## rhombohedral CsRbSn2O3 [R-3m], under 4.5 GPa
DFT-HSE06 results
computed E_g^dir: 1.348 eV

## cadmoselite (cadmium selenide)
r²SCAN0 results
computed E_g^dir: 2.617 eV
lab value: band gap 1.7 eV (bulk)

## rhombohedral ordered CdSe0.2Te0.8 [R3m], under biaxial strain of -3% in the (0001) plane, other dimensions fixed
DFT-HSE06 results
computed E_g^dir: 1.280 eV
total energy per atom referenced to zero strain: 19.63 meV/atom
mean in-plane stress (negative in compression): -3.276 GPa
lab value: unstrained CdSe0.2Te0.8 (alloy, F-43m): band gap 1.43 eV (photoluminescence)

## Cs3RbTe2 [P-4m2], +1.5% biaxial strain in the (001) plane, other dimensions held
r²SCAN+D3(BJ) results
computed E_g^dir: 2.194 eV

## 4H-silicon carbide [P63mc], under 10 GPa
QSGW results
computed E_g^dir: 4.786 eV
lab value: SiC (3C, F-43m) at ambient pressure: smallest direct gap 6.0 eV (298 K)

## BiGaS3 [P21/m]
DFT-HSE06 results
computed E_g^dir: 2.490 eV
directionally averaged hole effective mass (harmonic mean): 1.497 m_0

## monoclinic SrCa5O6 [C2/m], under biaxial strain of -1.5% in the (001) plane, other dimensions fixed
HISS results
computed E_g^dir: 6.317 eV

## rhombohedral Sn2TiSiO6 [R3], same cell size and shape as Sn2HfSiO6
DFT-HSE06 results
computed E_g^dir: 2.353 eV

## rocksaline MgMoN2
GLLB-SC results
computed E_g^dir: 2.014 eV

## orthorhombic CdBe2S2Se [Imm2]
DFT (LDA) results
computed E_g^dir: 1.607 eV

## orthorhombic LiSi2P3 [Imm2], applied [001]–[100] shear of +1.5%
DFT-HSE06 results
computed E_g^dir: 0.770 eV
total energy per atom referenced to zero strain: 0.653 meV/atom
τ_shear: 0.722 GPa

## monoclinic Na2Li2TiO4 [C2/m]
TASK results
computed E_g^dir: 3.520 eV

## Al5P2AsSb2 [R3m], -3% biaxial strain in the (0001) plane
HISS+SOC results
computed E_g^dir: 1.437 eV
total energy per atom referenced to zero strain: 23.40 meV/atom
mean in-plane stress (negative in compression): -5.415 GPa

## rhombohedral Sn2Pb2SeTe3 [R3m]
HSE12+SOC results
remark: doubtful: the gap is so narrow that the bands may be crossed or inverted
computed E_g^dir: 0.163 eV

## tetragonal BaSrWMoO8 [I-4]
BEEF-vdW results
computed E_g^dir: 4.059 eV

## orthorhombic Fe2BiSbO8 [Immm], ε_[100] = +2.4%, uniaxial
DFT-r2SCAN results
computed E_g^dir: 0.823 eV

## cubic MgPbF6 [Fm-3m]
DD-RSH-CAM results
computed E_g^dir: 9.735 eV

## tetragonal iron trigallide [P42/mnm]
rev-vdW-DF2 results
computed E_g^dir: 0.685 eV

## tetragonal ordered AlP0.25As0.75 [I-42m]
WC results
computed E_g^dir: 1.396 eV

## orthorhombic Zn6SeSTe4 [I222], under biaxial strain of -2.4% in the (010) plane, other dimensions fixed
r²SCAN+rVV10 results
computed E_g^dir: 1.086 eV

## tetragonal barium disulfide [I4/mcm], same cell size and shape as SrS2
HSE12 results
computed E_g^dir: 3.003 eV

## monoclinic SnPtS2Se2 [C2/m], ε_[001] = +0.8%, uniaxial
PBE0 results
computed E_g^dir: 2.296 eV

## tetragonal magnesium orthosilicate [I-42d]
DFT-PBEsol results
computed E_g^dir: 4.698 eV
lab value: Mg2SiO4 (forsterite, olivine, Pnma): band gap 8.8 eV (approximate)

## rhombohedral InScSeTe2 [R-3m], same cell size and shape as BiScSeTe2
DFT-HSE06 results
computed E_g^dir: 1.491 eV